Calculated properties

MgSiN2 (Pmc21)
functional: DFT-HSE06
calculated direct gap E$_{g}$^dir: 4.75 eV
mass per unit volume: 3.17 g/cc
energy relative to competing phases: 73 meV/atom
expt.: MgSiN2 (Pna21): smallest direct gap = 6.35 eV (film, optical transmittance), density = 3.12 g/cm³ (X-ray density, X-ray powder diffraction)

CrVO4-type VPO$_{4}$ (No. 63)
functional: DFT-HSE06
calculated direct gap E$_{g}$^dir: 3.20 eV

BaAl2Se4 (I422)
functional: HSEsol
calculated direct gap E$_{g}$^dir: 4.16 eV
mass per unit volume: 4.30 g/cc
energy relative to competing phases: 11 meV/atom
expt.: BaAl2Se4 (P4/nnc): density = 4.18 g/cm³ (directly measured density)

KTaO3 (Pm-3m)
functional: r2SCANh
calculated direct gap E$_{g}$^dir: 4.07 eV
calculated band gap including spin-orbit coupling: 3.29 eV
mass per unit volume: 7.06 g/cc
energy relative to competing phases: -86 meV/atom
expt.: smallest direct gap = 4.35 eV (single crystal, spectroscopic ellipsometry), band gap = 3.65 eV (cubic perovskite, 77 K, second of two analyses of same data, Faraday effect), density = 7.015 g/cm³ (cubic, single crystal)

Pr$_{5}$Si$_{3}$O$_{12}$N (No. 176)
functional: DFT-HSE06
remark: 4f levels left out
calculated direct gap E$_{g}$^dir: 3.34 eV

CoPS (No. 14), nonmagnetic calculation
functional: DFT-r2SCAN
calculated direct gap E$_{g}$^dir: 1.01 eV

RbZn$_{2}$BO$_{3}$F$_{2}$ (No. 155)
functional: DFT-HSE06
calculated direct gap E$_{g}$^dir: 6.16 eV

BaBeSi2O6 (Cc)
functional: DFT-HSE06
calculated direct gap E$_{g}$^dir: 4.97 eV

Ti$_{2}$LaKO$_{6}$ (No. 123)
functional: r2SCAN+U
calculated direct gap E$_{g}$^dir: 2.68 eV

CuBi$_{2}$Br$_{3}$ (No. 12)
functional: DFT-HSE06
calculated direct gap E$_{g}$^dir: 1.21 eV

VTiO$_{3}$ (No. 161)
functional: r2SCAN+U
calculated direct gap E$_{g}$^dir: 1.11 eV

sanguite (CuKCl$_{3}$)
functional: DFT-HSE06
calculated direct gap E$_{g}$^dir: 2.97 eV

UY$_{2}$O$_{5}$ (No. 166)
functional: DFT-r2SCAN
calculated direct gap E$_{g}$^dir: 0.30 eV

CdK$_{4}$P$_{2}$ (No. 166)
functional: DFT-PBE
calculated direct gap E$_{g}$^dir: 0.91 eV

Tc$_{2}$SrBaO$_{6}$ (No. 225)
functional: DFT-HSE06
calculated direct gap E$_{g}$^dir: 2.87 eV
mass per unit volume: 6.78 g/cc
energy relative to competing phases: 12 meV/atom

Ir$_{3}$PSe$_{4}$ (No. 9)
functional: HSE06+D3
calculated direct gap E$_{g}$^dir: 1.28 eV
calculated band gap including spin-orbit coupling: 0.98 eV
mass per unit volume: 11.26 g/cc
energy relative to competing phases: 108 meV/atom

ReVCl$_{6}$ (No. 31)
functional: r2SCAN+U
calculated direct gap E$_{g}$^dir: 1.15 eV

CsTeO$_{3}$ (No. 160)
functional: DFT-HSE06
calculated direct gap E$_{g}$^dir: 0.97 eV

rock-salt BaS (Fm-3m)
functional: DFT-HSE06
calculated direct gap E$_{g}$^dir: 3.28 eV
expt.: smallest direct gap = 3.94 eV (NaCl type, single crystal, 2 K, direct gap at X point)

HgLaAsO (No. 129)
functional: DFT-PBE
calculated direct gap E$_{g}$^dir: 0.23 eV

In$_{2}$Ag$_{2}$Te$_{3}$S (No. 5)
functional: DFT-HSE06
calculated direct gap E$_{g}$^dir: 1.06 eV
mass per unit volume: 5.65 g/cc
energy relative to competing phases: 17 meV/atom

Pt$_{2}$BiKO$_{6}$ (No. 12)
functional: DFT-HSE06
calculated direct gap E$_{g}$^dir: 1.57 eV

Te$_{2}$Br (No. 2)
functional: DFT-HSE06
calculated direct gap E$_{g}$^dir: 0.93 eV

Pb$_{2}$K$_{2}$O$_{3}$ (No. 199)
functional: DFT-HSE06
calculated direct gap E$_{g}$^dir: 2.50 eV
mass per unit volume: 5.80 g/cc
energy relative to competing phases: -54 meV/atom
expt.: density = 5.98 g/cm³ (cubic)